Computed values

We ran SevenNet-l3i5 (machine-learned potential) on TaPO in C2/m, no. 12 and found that its shear modulus (Hill average) is 29.24 GPa and its Young's modulus (Hill average) is 80.58 GPa.

When Pt$_{2}$WGa in Fm$\bar{3}$m, no. 225 is calculated with MS2, the theoretical band gap is 0.00 eV.

When bcc Fe in Im-3m is calculated with r2SCAN meta-GGA, the volume is 11.7 Å³/atom. Experimentally, it has a volume of 11.76 Å³/atom (298 K, diffraction).

When La$_{3}$Ni$_{2}$B$_{2}$N$_{3}$ in I4/mmm, no. 139 (+2.4% biaxial strain parallel to (001)) is calculated with MACE-MPA-0 (machine-learned potential), the volume is 14.7 Å³/atom. Experimentally, unstrained La3Ni2B2N3 (I4/mmm) has a volume of 14.30 Å³/atom (diffraction).

We ran SevenNet-0 (machine-learned potential) on Ge$_{3}$Si in R$\bar{3}$m, no. 166 and found that its volume is 22.7 Å³/atom.

When GaS in P6$_{3}$/mmc, no. 194 (hexagonal wurtzite as starting point) is calculated with PBEsol+D3, the theoretical band gap is 0.00 eV. Measurements on GaS (beta polytype, hexagonal, P63/mmc) find a band gap of 2.59 eV (77 K).

We ran DFT (PBEsol) on CsPbF$_{3}$ in Amm2, no. 38 and found that its theoretical band gap is 2.98 eV.

We ran DFT (PBEsol) on GaAlNAs in R3m, no. 160 and found that its volume is 16.5 Å³/atom.

We ran DFT (PBE) on Li2PbSn in P4/mmm and found that its lowest optical phonon at the zone centre (negative if imaginary) is 19.20 cm⁻¹.

We ran vdW-DF-cx on MgZn$_{3}$O$_{4}$ in Amm2, no. 38 and found that its volume is 12.0 Å³/atom.

We ran WC on HfW$_{2}$TiO$_{8}$ in Cmmm, no. 65 and found that its theoretical band gap is 0.00 eV.

We ran revPBE on B2 TiRh in Pm$\bar{3}$m, no. 221 and found that its volume is 15.3 Å³/atom. When TiRh (P4/mmm) is measured, the volume is 14.60 Å³/atom (diffraction).

We ran DFT (PBE) on LiZn3B in P6/mmm (at 12 GPa) (remark: doubtful) and found that its density of states within about 0.2 eV of the Fermi level is 0.220 states/eV per atom.

We ran DFT (PBEsol) on AuBiNb$_{2}$O$_{6}$ in Pmm2, no. 25 and found that its lattice constant a is 3.671 Å, its lattice constant b is 7.601 Å, its lattice constant c is 4.651 Å, its density is 8.798 g/cm³, its mean distance to the nearest neighbour is 2.062 Å and its shortest distance from Au to its first shell of neighbours is 2.797 Å.

We ran DFT (PBEsol) on Pb$_{2}$STe in C2/m, no. 12 (uniaxially strained by +3% along [001]) and found that its volume is 29.7 Å³/atom.

We ran WC on Ge$_{3}$Si$_{5}$ in R3m, no. 160 (remark: doubtful: it includes the strain energy of another functional's geometry) and found that its formation energy is 0.02 eV/atom.

We ran DFT (PBEsol) on HfTaSi in Ima2, no. 46 and found that its volume is 16.9 Å³/atom.

When a sheet of LaLuGeI$_{2}$ is calculated with DFT (PBE), the hole mass (harmonic mean over directions) is 0.459 m_e.

We ran PBE0@PBE on NaLaSn2O6 in P4/mmm and found that its theoretical band gap is 4.02 eV.

We ran r²SCAN+D3(BJ) on Mg$_{2}$AsCl in P3m1, no. 156 (+2.4% biaxial strain parallel to (0001)) and found that its theoretical band gap is 2.03 eV.

When Ca$_{2}$AgSn in Amm2, no. 38 (uniaxially strained by -2.4% along [001]) is calculated with DFT (PBEsol), the lattice constant a is 4.808 Å, the lattice constant b is 3.903 Å, the lattice constant c is 11.50 Å, the density is 4.719 g/cm³, the mean distance to the nearest neighbour is 3.052 Å and the shortest distance from Sn to its first shell of neighbours is 2.917 Å.

We ran DFT (PBE) on Mo$_{3}$IrO$_{8}$ in R$\bar{3}$, no. 148 (-0.8% biaxial strain parallel to (0001)) and found that its net magnetic moment is 0.37 μB/atom.

When a sheet of GeSe (biaxially strained in plane by +0.75%) is calculated with DFT (PBE) (remark: without LO-TO splitting), the highest zone-center phonon frequency is 235 cm-1.

We ran optB88-vdW on a sheet of HfZrSiGeTe$_{8}$ (ε$_{xx}$ = +2%, other strain components zero, x ∥ shortest lattice vector) and found that its hole mass (harmonic mean over directions) is 0.385 m_e.